First-principles data

| Formula | Space group | Case | Method | Remark | Result | measured |
|---|---|---|---|---|---|---|
| CuAg5Zn4Al2 | Pmm2 | - | DFT (PBEsol) | - | compression modulus 114 GPa | - |
| SrBe2N2 | P4/mbm | - | DFT (r2SCAN) | - | average volume per atom 12.0 Å³/atom | SrBe2N2 (I4/mcm): volume 11.93 Å³/atom (diffraction) |
| LiMg2InTe4 | I-42m | - | derived from HSE06, and from the study of doping limits (r2SCAN+rVV10, against HSE06's band edges) | - | energy difference between the n-type and p-type doping limits 0.97 eV | - |
| Na4W5S20 | P1 | - | r2SCAN+rVV10 | - | compression modulus 28 GPa | - |
| K4Li3Tl2Ga3F18 | P-3m1 | - | DFT (r2SCAN) | - | electronic dielectric permittivity εel (r2SCAN meta-GGA) 2.38 | - |
| Ni5Pd4 | C2/m | - | DFT (r2SCAN) | - | compression modulus 179 GPa | - |
| Hf4TaC4N | I4/m | (001)-oriented surface | DFT (r2SCAN) | - | surface energy 1.69 J/m^2 | - |
| MoHg8P15 | Cm | - | r2SCAN+rVV10 | - | compression modulus 31 GPa | - |
| Na4(BH4)3Br | I-42m | - | r2SCAN+rVV10 | - | total magnetic moment per atom 0.00 μB per atom | - |
| RbScO2 | P2_12_12_1 | - | DFT (r2SCAN) | - | total magnetic moment per atom 0.00 μB per atom | - |
| LiPt5Cu3 | Pmmm | - | DFT (r2SCAN) | - | compression modulus 196 GPa | - |
| CoMn2O6 | P-31m | - | r2SCAN+U+rVV10 | - | ΔEf -1.44 eV/atom | - |
| Hf2AuB3 | P-3m1 | - | DFT (r2SCAN) | - | ΔEf -0.89 eV/atom | - |
| Ti2CBi2 | R-3m | - | DFT (r2SCAN) | - | total magnetic moment per atom 0.00 μB per atom | - |
| magnesium indium telluride (MgIn2Te4) | P-42m | - | DFT (PBEsol) | - | average volume per atom 34.5 Å³/atom | - |
| Ba6Sr4V6O25 | P3 | species: O2 | DFT (r2SCAN) | - | O2 release energy 8.60 eV per molecule; first-stage gravimetric O2 release capacity 1.7 % | - |
| TiCo2Ni | P4/mmm | (110) surface | DFT (r2SCAN) | - | surface energy 2.76 J/m^2 | - |
| Ag7Al7TcHF32 | P1 | (001)-oriented surface | DFT (r2SCAN) | - | surface energy 0.35 J/m^2 | - |
| NiPd | C2/m | - | DFT (r2SCAN) | - | ΔEf 0.04 eV/atom | - |
| TaGeAs | C2/m | interstitial hydrogen atom | DFT (r2SCAN) | - | binding energy Eb of one inserted H atom -0.20 eV; relaxation volume Ω_rel of an interstitial hydrogen atom 1.6 Å^3; change in the cell's net magnetic moment due to a single hydrogen interstitial 0.00 Bohr magnetons | - |
| zirconium nickel stannide (ZrNiSn) | Pnma | (101)-oriented surface | DFT (r2SCAN) | - | workfunction 4.24 eV | - |
| GaAlO3 | P2_1/c | (10-1)-oriented surface | DFT (r2SCAN) | - | surface energy 1.51 J/m^2 | - |
| VFeBi | F-43m | - | DFT (r2SCAN) | - | elastic shear modulus 23 GPa; modulus of elasticity 61 GPa | - |
| ordered Na0.5Li0.5NbTe2 | P-3m1 | (0001)-oriented surface | r2SCAN+rVV10 | may be polar | surface energy 0.87 J/m^2 | - |
| CaY2O2 | I4/mmm | (103) surface | r2SCAN+rVV10 | - | surface energy 0.78 J/m^2 | - |
| manganese mononitride (MnN) | P6_3/mmc | - | DFT (r2SCAN) | - | average volume per atom 9.2 Å³/atom | - |
| Li13Zn4N7 | R3m | - | DFT (r2SCAN) | - | elastic shear modulus 53 GPa; modulus of elasticity 129 GPa | - |
| Ag2CdSiTe2Se2 | C2 | - | hybrid DFT (HSE06) | - | computed band gap Eg 1.33 eV | - |
| ordered Rb0.5Na0.5CaI3 | C2/m | - | hybrid DFT (HSE06) | - | computed band gap Eg 4.70 eV | - |
| Fe4Pt5B | P1 | - | DFT (r2SCAN) | - | mass density 14.87 g cm⁻³; cohesive energy per atom 5.49 eV/atom; electronic DOS g(EF) 0.581 per eV per atom | - |
| PrCuS2 | P2_1/c | (011)-oriented surface | DFT (r2SCAN) | - | surface energy 0.59 J/m^2 | - |
| ordered Sr0.5Ca1.5NF | P-4m2 | - | DD-RSH-CAM | - | bandgap calculated with the DD-RSH-CAM functional 2.85 eV | - |